monoclinic CSi4 [C2/m, no. 12]; PET-OMat-S (machine-learned potential); average volume per atom: 14.4 Å^3/atom
orthorhombic BiYbSb [Amm2, no. 38]; DFT (PBE); average volume per atom: 28.8 Å^3/atom
monoclinic AlGaYN3 [Cc, no. 9]; r2SCAN+D3(BJ)-ATM; average volume per atom: 12.7 Å^3/atom
orthorhombic In3Ag2Au3Pd4 [Imm2, no. 44]; MACE-MPA-0 (machine-learned potential); average volume per atom: 17.7 Å^3/atom
monoclinic ordered CdTe0.5Se0.5 [Cm, no. 8]; DFT (PBE); average volume per atom: 33.0 Å^3/atom
Ge4SnSiN8 [Pm]; PET-OMAD-S (machine-learned potential); average volume per atom: 12.7 Å^3/atom
monoclinic In6PAs5 [Pm, no. 6]; GFN1-xTB (tight binding); average volume per atom: 27.8 Å^3/atom
tetragonal GeTiO4 [P-421m, no. 113]; rigid-ion Morse (force field); average volume per atom: 9.9 Å^3/atom
AgCd [R-3m]; DFT-LDA; average volume per atom: 17.4 Å^3/atom [measured: AgCd (Pm-3m): volume 18.46 Å³/atom (diffraction)]
tetragonal RuCo [P4/mmm, no. 123]; DFT (PBEsol); average volume per atom: 11.7 Å^3/atom
rhombohedral AlGaO3 [R3c, no. 161]; DFT (PBEsol); average volume per atom: 9.1 Å^3/atom
trigonal In3TeSeS [P3m1, no. 156]; PET-OMat-S (machine-learned potential); average volume per atom: 27.3 Å^3/atom